{"compound": "Co5Pd", "space_group": "P-3m1", "system": "(10-10) surface, 4.4 Å film", "method": "HISS", "remark": "doubtful: the cells may be in different spin or electronic states, so their differences needn't come from the stated change", "DOS within ~0.2 eV of EF [states/eV per atom]": 0.259, "near-EF spin polarization [%]": -7.24, "highest spin moment of any atom [μ_B]": 2.415}
{"compound": "CaYAu2Ga4", "space_group": "No. 38", "system": "Au_Ca[0], 32-atom simulation cell, with respect to the elemental phases", "method": "DFT-r2SCAN", "ΔEf [eV]": 2.6}
{"compound": "RbGaPH", "space_group": "No. 156", "system": "(11-20)-oriented surface, slab thickness = 3.9 Å", "method": "HISS", "calculated minimum vertical band gap [eV]": 3.016}
{"compound": "Al5P4Sb", "space_group": "I-4", "method": "DFT-PBEsol", "remark": "without LO-TO splitting", "highest Γ-point phonon frequency [cm^-1]": 425}
{"compound": "CaCoNiSi2", "space_group": "No. 119", "system": "(100)-oriented surface, slab thickness = 5.8 Å", "method": "r²SCAN+rVV10", "E_surf [J/m²]": 1.8}
{"compound": "Hf3SiO8", "space_group": "No. 71", "method": "DFT-PBEsol", "CBM effective mass [m_e]": 0.79}
{"compound": "gamma′-trinickel aluminide", "space_group": "No. 221", "system": "Nb_Al, on 1 of 8 sublattice sites", "method": "HISS", "DOS within ~0.4 eV of EF [states/eV per atom]": 0.193, "near-EF spin polarization [%]": -14.32, "highest spin moment of any atom [μ_B]": 0.382}
{"compound": "YSc4AlN6", "space_group": "Pm", "system": "neutral N vacancy (next to 1 Al and 5 Sc), 24-atom cell", "method": "DFT-r2SCAN", "mean outward relaxation of the nearest neighbours around the defect [Å]": 0.084, "largest displacement of a host atom [Å]": 0.297}
{"compound": "LaTiAlGe2", "space_group": "I-4m2", "method": "r²SCAN+D3(BJ)-ATM", "DOS within ~0.4 eV of EF [states/eV per atom]": 0.716}
{"compound": "RbMgSbBr6", "space_group": "No. 149", "system": "(11-20)-oriented surface, slab thickness = 3.5 Å", "method": "HSEsol", "remark": "doubtful: the cell's symmetry or starting geometry may have kept it from a lower structure", "ionisation energy [eV]": 6.9}
{"compound": "Cs2ReFBr5", "space_group": "No. 107", "system": "(100)-oriented surface, slab thickness = 14.9 Å", "method": "r²SCAN+D3(BJ)", "remark": "not the ground state", "ionisation energy [eV]": 5.9}
{"compound": "HfZrTaS6", "space_group": "No. 149", "system": "V_S[0], 27-atom simulation cell, with respect to the elemental phases", "method": "r²SCAN+D3(BJ)", "ΔEf [eV]": 3.7}
{"compound": "MgYNiCu", "space_group": "No. 216", "system": "Cd_Mg, on 1 of 8 sublattice sites", "method": "SOGGA", "DOS within ~0.4 eV of EF [states/eV per atom]": 0.665}
{"compound": "Sc4IrCu2Al", "space_group": "No. 166", "method": "PET-MAD-S 1.6 (machine-learned potential)", "remark": "without LO-TO splitting", "highest Γ-point phonon frequency [cm^-1]": 300}
{"compound": "Ga3NP2", "space_group": "No. 119", "method": "HSEsol", "strong-absorption onset (α = 10 μm⁻¹) [eV]": 2.619, "reflectance R at λ = 589 nm [%]": 27.30, "index of refraction n for 589 nm light": 3.179, "k (589 nm)": 0.167, "index of refraction n for 193 nm light": 2.536, "k (193 nm)": 2.891}
{"compound": "Fe8Pt", "space_group": "No. 139", "system": "Pt_Fe[0] (next to 13 Fe and 1 Pt), in the iron-rich limit, using a cell of 27 atoms", "method": "DFT-r2SCAN", "remark": "doubtful", "ΔEf [eV]": 0.4}
{"compound": "HfPtS4", "space_group": "No. 12", "method": "rev-vdW-DF2", "formation energy per atom [eV per atom]": -1.1}
{"compound": "CaHI", "space_group": "P4/nmm", "experiment": "a = 4.071, c = 8.941 Å (diffraction), density = 3.65 g/cm³ (PbClF type, 298 K)", "method": "HSE06+D3", "cell length a [Å]": 3.994, "lattice parameter c [Å]": 9.082, "theoretical density [g/cc]": 3.850, "average nearest-neighbor distance [Å]": 2.639, "average spacing between neighboring layers [Å]": 9.082}
{"compound": "Rb2RuCl5Br", "space_group": "No. 107", "system": "(100)-oriented surface, slab thickness = 7.0 Å", "method": "WC", "WF [eV]": 5.6}
{"compound": "potassium tin tribromide", "space_group": "No. 63", "system": "(100)-oriented surface, slab thickness = 6.4 Å", "method": "HISS", "ionisation energy [eV]": 4.8}
{"compound": "In6NPSb4", "space_group": "No. 25", "system": "V_In[0] (next to 1 N), 24-atom simulation cell, with respect to the elemental phases", "method": "PET-OMAD-S (machine-learned potential)", "ΔEf [eV]": 2.4}
{"compound": "W3P", "space_group": "C2", "method": "DFT-r2SCAN", "DOS within ~0.4 eV of EF [states/eV per atom]": 0.570}
{"compound": "ordered Mg0.5Cd0.125Zn0.375O", "space_group": "No. 1", "system": "V_Mg[0] (site 1 of 4), simulation box of 32 atoms", "method": "DFT-PBEsol", "remark": "doubtful: the moment doesn't fit the electron count, so bands are partly filled on this k-mesh", "cell spin magnetic moment [μ_B]": 1.509, "highest spin moment of any atom [μ_B]": 0.301}
{"compound": "ZrNbCo4", "space_group": "No. 216", "system": "V_Co[0], 24-atom simulation cell, with respect to the elemental phases", "method": "DFT-HSE06", "remark": "doubtful: it includes the strain energy of another functional's geometry", "ΔEf [eV]": 1.8}